Computed values

[MACE-MPA-0 (machine-learned potential)] La2PdCuGe2 (P-6m2), at 6 GPa: volume per atom = 21.3 Å³/atom
[GW (G0W0@r2SCAN)] CsLi2F3 (#71): calculated smallest valence-to-conduction band gap at the same k-point = 11.32 eV
[PET-OMAD-S (machine-learned potential)] ordered CdS0.25Se0.75 (#115) (remark: without LO-TO splitting): ω_max(Γ) = 255 cm-1
[SevenNet-0 (machine-learned potential)] FeCuZn6 (#123) (remark: not the ground state; without LO-TO splitting): ω_max(Γ) = 193 cm-1
[optB86b-vdW] InCdVBr6 (P312) (remark: doubtful: it includes the strain energy of another functional's geometry): formation energy from the elements = -1.05 eV atom⁻¹
[SOGGA] Ni2PtCo (#123): net spin moment = 0.91 Bohr magnetons per atom
[DFT (r2SCAN)] Ga2Al5P4Sb3 (#160), +4.5% (11-20) biaxial strain, out-of-plane dimension fixed: ΔE vs. the undeformed cell = 47.42 meV/atom, mean biaxial stress (tension positive) = 6.346 GPa
[DFT-PBEsol] Li3UO4 (#139), uniaxial strain ∥ [100]: +3%, transverse dimensions constant: lowest zone-center optical phonon frequency (negative if imaginary) = 128.7 cm-1
[PBE0+SOC] CsSiO6I (#149): calculated smallest valence-to-conduction band gap at the same k-point = 5.966 eV, G_VRH = 32.93 GPa, Hill-averaged Young's modulus = 84.96 GPa, elastic tensor component C11 = 208.2 GPa, elastic tensor component C12 = 81.27 GPa, elastic tensor component C13 = 15.86 GPa
[DFT (r2SCAN)] ScCuTe2 (R3m) (remark: doubtful: the gap is so narrow that the bands may be inverted): directionally averaged hole effective mass (harmonic mean) = 0.257 m_e
[PET-OMat-S (machine-learned potential)] K2Pt3Se4 (#69) (remark: without LO-TO splitting): ω_max(Γ) = 225 cm-1
[hybrid DFT (HSE06)] Sc2Se2Te (#71): volume per atom = 27.0 Å³/atom
[DFT-PBEsol] Sc3Sb2Se (#71), [100] axis strained uniaxially by -1.2% (remark: without LO-TO splitting): ω_max(Γ) = 249 cm-1
[hybrid DFT (HSE06)] Au3NbSe3Te (R3m): formation energy from the elements = -0.42 eV atom⁻¹
[DFT (r2SCAN)] SrNiZnGa (#160): volume per atom = 21.1 Å³/atom
[hybrid DFT (HSE06)] rocksalt ScN, biaxial ε∥ = -1.5%, (110) plane: volume per atom = 11.0 Å³/atom [observed: unstrained ScN (Fm-3m): volume = 10.94 Å³/atom (diffraction)]
[DFT (r2SCAN)] Rb3SbTe3 (#160): calculated smallest valence-to-conduction band gap at the same k-point = 1.308 eV
[vdW-DF3-opt2] RuO2 (#205): electronic DOS in a window of about ±0.4 eV centered on the Fermi energy = 0.565 states/eV per atom
[DFT (r2SCAN)] Cu2ScAlSe4 (#121), biaxial ε∥ = +0.5%, (001) plane: lowest zone-center optical phonon frequency (negative if imaginary) = 56.58 cm-1, mean clamped-ion dielectric constant = 7.533, directionally averaged long-wavelength refractive index = 2.745
[DFT (r2SCAN)] GaAlB2Sb4 (#25): density = 5.377 g/cm3, mean NN distance = 2.422 Å, lattice parameter a = 3.998 Å, unit-cell parameter b = 7.996 Å, lattice parameter c = 5.848 Å, average bond length from Al to its 4 closest atoms = 2.608 Å
[DFT (r2SCAN)] AgLiTe (#62): calculated Eg = 1.22 eV
[DFT (r2SCAN)] Cd2Zn3Se4Te (#44), in the Mg2Zn3Se4Te lattice (remark: doubtful): mean clamped-ion dielectric constant = 6.783, directionally averaged long-wavelength refractive index = 2.604
[rev-vdW-DF2] TeS2 (#166), [11-20] axis strained uniaxially by +3.6%: lowest zone-center optical phonon frequency (negative if imaginary) = 70.25 cm-1
[DFT (r2SCAN)] Ga4AlN4As (#119), at 10 GPa: (V − V0)/V0 = -5.508 %
[HSE03] Ba2FeO2F2 (#139): largest local magnetic moment (spin contribution) = 3.603 μB
[DFT (r2SCAN)] Sn2PbSi (#156), at 3 GPa: volume per atom = 30.7 Å³/atom
[MACE-MPA-0+D3(BJ) (machine-learned potential)] CClF3 (Cmc21), at 8 GPa: lowest zone-center optical phonon frequency (negative if imaginary) = 80.99 cm-1
[hybrid DFT (HSE06)] CaCo3SnGe (#187): electronic DOS in a window of about ±0.2 eV centered on the Fermi energy = 0.407 states/eV per atom, G_VRH = 70.15 GPa, Hill-averaged Young's modulus = 176.4 GPa, elastic tensor component C11 = 178.3 GPa, elastic tensor component C12 = 59.15 GPa, elastic tensor component C13 = 97.67 GPa
[DFT (LDA)] HfSiGe2O8 (#65): directionally averaged hole effective mass (harmonic mean) = 1.675 m_e
[DFT (LDA)] In3AlAs3Sb (#6): volume per atom = 27.7 Å³/atom
[Stillinger-Weber (force field)] ordered Hg0.5Zn0.5Se (#160) (remark: without LO-TO splitting): ω_max(Γ) = 321 cm-1
[DFT (LDA)] Rb2VCl3F (#71), [001] axis strained uniaxially by +0.8% (remark: not the ground state): largest local magnetic moment (spin contribution) = 3.054 μB